Simulation summary

AgInSn (#12) was studied in PET-MAD-S 1.6 (machine-learned potential), where its average volume per atom equals 25 Å3/atom.
Ta2Nb2VC5 (#160) (under biaxial strain of +0.75% in the (0001) plane) was studied in MACE-MPA-0 (machine-learned potential), where its average volume per atom equals 11 Å3/atom.
Cs2Rh2NiS4 (#63) was studied in PET-OMat-S (machine-learned potential), where its average volume per atom equals 26 Å3/atom.
CdTiTeO6 (#163) was studied in TM (remark: doubtful: it includes the strain energy of another functional's geometry), where its energy relative to the P312 ordering equals -0.719 meV atom⁻¹.
Cs2PdHg2Cl8 (#12) was studied in hybrid DFT (HSE06), where its theoretical minimum direct energy gap equals 3.429 eV and its hole effective mass (harmonic mean over directions) equals 2.361 m_0.
Cd2SnGeAs4 (Aem2) was studied in MS2 (remark: doubtful: it includes the strain energy of another functional's geometry), where its energy relative to the I-42m ordering equals -2.864 meV atom⁻¹.
Within RPA@PBEsol, Mn2FeZnC (#123) (remark: doubtful: it includes the strain energy of another functional's geometry) is found to have a formation energy of 0.0 eV/atom.
In3Y4BN8 (#156) (at 10 gigapascals) was studied in DFT (r2SCAN), where its conduction-band effective mass equals 0.16 m_0.
Within DFT (LDA), PdIn (#221) (remark: doubtful: it includes the strain energy of another functional's geometry) is found to have a formation energy of -0.5 eV/atom. In experiments on it, the formation enthalpy is -122.8 kJ/mol (powder, 320 K, liquid-tin solution calorimetry).
CuCoSe2 (#115) (lattice fixed to that of MnCoSe2) was studied in rVV10, where its bulk elastic modulus equals 25 GPa.
Pb2HfZrO6 (#123) (lattice fixed to that of Pb2HfTiO6) was studied in DD-r²SCANH, where its theoretical electronic band gap equals 3.8 eV.
Within HSE06+D3(BJ), HfSnS3Se (#8) is found to have a theoretical minimum direct energy gap of 1.181 eV.